{"formula": "VSnS4", "sg": "I-4, no. 82", "xc": "PBEsol", "E_f [eV atom⁻¹]": -0.5}
{"formula": "NdCuCoP2", "sg": "I-4m2, no. 119", "xc": "PET-OMat-S (machine-learned potential)", "incompressibility [GPa]": 110}
{"formula": "ZrTa2Fe3", "sg": "P4/mmm, no. 123", "case": "under biaxial strain of +1.2% in the (001) plane", "xc": "AM05", "N(E) within ~0.2 eV of E_F [states/eV per atom]": 0.808, "DOS spin polarization near E_F [%]": 62.17, "maximum local spin moment [Bohr magnetons]": 0.820, "E(ε) − E(0) [meV per atom]": 3.722, "average in-plane normal stress (+ tensile, − compressive) [GPa]": 3.442}
{"formula": "NiC2O4", "sg": "P2_1/c, no. 14", "xc": "r2SCAN", "computed direct band gap [eV]": 2.478}
{"formula": "Pd2BiTe", "sg": "P-6m2, no. 187", "case": "+2.4% [1-100] uniaxial strain", "xc": "PBEsol", "N(E) within ~0.2 eV of E_F [states/eV per atom]": 0.517, "mean Fermi speed [10⁵ m/s]": 5.788, "E(ε) − E(0) [meV per atom]": 2.242, "stress along the uniaxial loading direction (positive for tension) [GPa]": 1.387}
{"formula": "fcc Ar", "case": "under biaxial strain of +1.6% in the (111) plane", "xc": "HSE06+D3", "cell volume per atom [A^3/atom]": 44}
{"formula": "TiMo3S6Te2", "sg": "P3m1, no. 156", "xc": "rMS-RPBEl", "N(E) within ~0.4 eV of E_F [states/eV per atom]": 0.222}
{"formula": "CuV2O6", "sg": "P-1, no. 2", "case": "under biaxial strain of -2.4% in the (001) plane", "xc": "rMS-RPBEl", "maximum local spin moment [Bohr magnetons]": 0.646, "experiment": "unstrained CuV2O6 (triclinic, P-1): ordered moment 0.7 μB (for Cu, 0 K, powder neutron diffraction with NMR extrapolation)"}
{"formula": "C15 YCo2", "case": "under biaxial strain of -1.6% in the (111) plane", "xc": "PBEsol+DMFT", "long-time d-shell moment in the paramagnet (maximum over sites) [Bohr magnetons]": 0.331, "max. instantaneous d moment [Bohr magnetons]": 1.479, "quasiparticle mass renormalization": 1.603}
{"formula": "Ba2Sr4N3H3", "sg": "C2/m", "case": "+0.5% biaxial strain in the (010) plane", "xc": "HSE03", "computed direct band gap [eV]": 2.415, "E(ε) − E(0) [meV per atom]": 0.248, "average in-plane normal stress (+ tensile, − compressive) [GPa]": 0.384}
{"formula": "NaInGeS4", "sg": "I-4, no. 82", "xc": "HSE06", "computed band-gap energy [eV]": 3.7}
{"formula": "Ba4Pd4Li3CuZn4", "sg": "R3m, no. 160", "xc": "BEEF-vdW", "N(E) within ~0.4 eV of E_F [states/eV per atom]": 0.529}
{"formula": "Ag2ZnGa2S5", "sg": "Cm", "xc": "PBEsol", "E_f [eV atom⁻¹]": -0.6}
{"formula": "Pt2Mg3", "sg": "P-3m1, no. 164", "xc": "HSE12s", "elastic stiffness c33 [GPa]": 163.2, "elastic stiffness c44 [GPa]": 35.06, "ν_H": 0.322, "polycrystalline P-wave velocity [km/s]": 4.083, "polycrystalline transverse sound velocity [km/s]": 2.091, "elastic-constant Debye temperature T_D [K]": 264.1}
{"formula": "Mg4Au3Ge", "sg": "R-3m", "xc": "r2SCAN", "cell volume per atom [A^3/atom]": 18}
{"formula": "Sc3CuO", "sg": "Cmcm, no. 63", "case": "external pressure of 1.5 GPa", "xc": "SOGGA", "N(E) within ~0.2 eV of E_F [states/eV per atom]": 0.869}
{"formula": "FeCo2B", "sg": "Pnma", "xc": "PBEsol", "cell volume per atom [A^3/atom]": 9}
{"formula": "Sr2BiSbO2S3", "sg": "P1, no. 1", "xc": "PBEsol", "remark": "doubtful: it relaxed to a cell whose proportions differ from the given one's by over 8%", "cell volume per atom [A^3/atom]": 22}
{"formula": "SrMgPd2Zn", "sg": "I-4m2, no. 119", "xc": "LDA", "cell volume per atom [A^3/atom]": 20}
{"formula": "In5AlP3Sb3", "sg": "Amm2", "case": "on the lattice of In5AlAs3Sb3", "xc": "HSE03", "remark": "doubtful: a control may not isolate what it is meant to, or may not be quite as described", "N(E) within ~0.4 eV of E_F [states/eV per atom]": 0.333}
{"formula": "Lu2NBi", "sg": "P4/nmm", "case": "at 2 GPa", "xc": "SOGGA", "cell volume per atom [A^3/atom]": 21}
{"formula": "TiPd6Ge6", "sg": "P6/mmm", "xc": "HSE06", "computed band-gap energy [eV]": 0.0}
{"formula": "Zr27O49", "sg": "P3m1", "xc": "r²SCAN+SOC", "computed band-gap energy [eV]": 0.3}
{"formula": "Ba4AsTe2Br", "sg": "I4/mmm, no. 139", "xc": "HSE06", "computed band-gap energy [eV]": 1.4}
{"formula": "Zr4NiPt3Ge4", "sg": "Pm, no. 6", "case": "+3% [010] uniaxial strain", "xc": "PBEsol", "N(E) within ~0.4 eV of E_F [states/eV per atom]": 0.373, "E(ε) − E(0) [meV per atom]": 8.434, "stress along the uniaxial loading direction (positive for tension) [GPa]": 5.554}
{"formula": "WTiSSe3", "sg": "C2/m", "case": "at 2 GPa", "xc": "GFN1-xTB (tight binding)", "N(E) within ~0.4 eV of E_F [states/eV per atom]": 0.771}
{"formula": "SiMnSe4", "sg": "C2/m", "case": "-0.5% biaxial strain in the (100) plane", "xc": "optB86b-vdW", "N(E) within ~0.2 eV of E_F [states/eV per atom]": 0.255, "DOS spin polarization near E_F [%]": -8.63, "maximum local spin moment [Bohr magnetons]": 2.864}
{"formula": "La4Au3Li", "sg": "Pmm2", "xc": "r2SCAN", "cell volume per atom [A^3/atom]": 28}
{"formula": "La2CdS4", "sg": "Fd-3m, no. 227", "xc": "LDA", "computed direct band gap [eV]": 0.914, "experiment": "La2CdS4 (Th3P4 type, I-43d): optical gap 2.6 eV (approximate, optical absorption)"}
{"formula": "CdB2O4", "sg": "Cccm, no. 66", "xc": "PBEsol", "remark": "doubtful", "direction-averaged hole mass m_h (harmonic mean) [m₀]": 1.709}
{"formula": "Cu7Ag2", "sg": "P-31m, no. 162", "xc": "EAM (force field)", "minimum optical phonon frequency ω_min at the Γ point (imaginary modes negative) [cm^-1]": 58.04}
{"formula": "V3NbHf2N6", "sg": "P3m1, no. 156", "xc": "MACE-MPA-0 (machine-learned potential)", "Hill-averaged shear modulus G_H [GPa]": 106.2, "Young's modulus (Voigt–Reuss–Hill average) [GPa]": 276.9, "elastic stiffness c11 [GPa]": 375.7, "elastic stiffness c12 [GPa]": 168.7, "elastic stiffness c13 [GPa]": 174.5, "elastic stiffness c33 [GPa]": 336.2}